Calculated properties

Within GLLB-SC, Ge3HfO8 in Immm (-1.5% axial strain in the [010] direction) is found to have a computed minimum direct band gap of 3.706 eV.

ordered Hf0.5Zr0.5N in P4/nmm (using the HfTiN2 cell parameters) was studied in PBE, where its mean nearest-neighbor separation equals 2.187 Å and its ⟨d⟩ from the Zr site to its 6 NNs equals 2.218 Å.

Within r2SCAN, Fe7CoNi6 in P4/mmm (+2.4% axial strain in the [001] direction) is found to have a density of states N(E) averaged over approximately EF ± 0.4 eV of 0.610 states/eV per atom, a spin polarization ratio near the Fermi energy of -58.10 % and a largest local magnetic moment (spin contribution) of 2.860 μ_B.

Within PET-MAD-S 1.6+D3(BJ) (machine-learned potential), GaAl2P3 in Cc ((010) plane strained biaxially by +3.6%, remaining dimensions unchanged) is found to have an E_strained − E_unstrained of 30.92 meV per atom and a half-trace of the in-plane stress tensor (compression negative) of 6.295 GPa.

Within revPBE, YCo3B2 in P6/mmm (+3% biaxial strain in the (0001) plane) is found to have a density of states N(E) averaged over approximately EF ± 0.2 eV of 0.577 states/eV per atom.

CoSbS in P213 (-2.4% equibiaxial strain in (001)) was studied in r2SCAN, where its E_strained − E_unstrained equals 19.74 meV per atom and its half-trace of the in-plane stress tensor (compression negative) equals -8.200 GPa.

In the lab, Co2FeSi (Fm-3m) shows an ordered moment of 2.6 μB (L2_1 full Heusler, for Fe, 300 K, XMCD at L2). Co2FeSi in Fm-3m was studied in PBEsol, where its Fermi velocity averaged over the Fermi surface equals 2.819 10⁵ m/s, its C11 equals 283.2 GPa, its C12 equals 197.2 GPa, its C44 equals 144.8 GPa and its largest local magnetic moment (spin contribution) equals 2.726 μ_B.

Measurements on Co (Fm-3m) find a Young's modulus of 199.7 GPa (β (fcc), 298 K), a C11 of 225 GPa (298 K) and a C12 of 160 GPa (298 K). Measurements on Co (P63/mmc) find a shear modulus of 76.3 GPa. Within LDA, Co in Fm-3m is found to have a density of states N(E) averaged over approximately EF ± 0.2 eV of 1.302 states/eV per atom, a Fermi velocity averaged over the Fermi surface of 3.367 10⁵ m/s, a Voigt–Reuss–Hill shear modulus of 127.6 GPa, an E_Hill of 330.9 GPa, a C11 of 370.1 GPa and a C12 of 221.7 GPa.

RhNi2Cu2 in I4/mmm (using the CoNi2Cu2 cell parameters) was studied in PBE, where its density of states N(E) averaged over approximately EF ± 0.2 eV equals 1.298 states/eV per atom, its spin polarization ratio near the Fermi energy equals -46.57 % and its largest local magnetic moment (spin contribution) equals 0.471 μ_B.

Within PBE, Sr2HfNbO6 in P4/mmm is found to have a mean atomic volume of 14 A^3/atom.

Within PBE, Cu2CdTiTe4 in I-42m is found to have a cell length a of 6.211 Å, a c-axis lattice parameter of 12.30 Å, a ρ of 5.583 g cm⁻³, a mean nearest-neighbor separation of 2.649 Å, a minimum first-shell coordination distance d_min of Cd of 2.867 Å and a distance from cadmium to the furthest atom in its first coordination sphere of 2.867 Å.

Within PBE, Ba2SnTiO6 in P4/mmm (+1% axial strain in the [100] direction) is found to have a c-axis lattice parameter of 8.177 Å, a ρ of 6.382 g cm⁻³, a mean nearest-neighbor separation of 2.192 Å, a minimum first-shell coordination distance d_min of Ti of 1.964 Å, a distance from titanium to the furthest atom in its first coordination sphere of 2.080 Å and a mean transverse normal strain of -0.249 %.

Within PBE+D3(BJ), Hf3ZrS8 in P2/m (remark: doubtful) is found to have an average electron effective mass of 0.56 m0.

LaPd2Si2 in I4/mmm was studied in RPBE, where its mean atomic volume equals 19 A^3/atom.

Within PBE, hcp Sc in P63/mmc (P = 4.5 GPa) is found to have an in-plane ρλ product of 13.23 10⁻¹⁶ Ω m² and a (ρλ)_c of 4.896 10⁻¹⁶ Ω m².

Within PW91, HfTiWC in P-6m2 is found to have a formation energy from the elements of -0.2 eV atom⁻¹.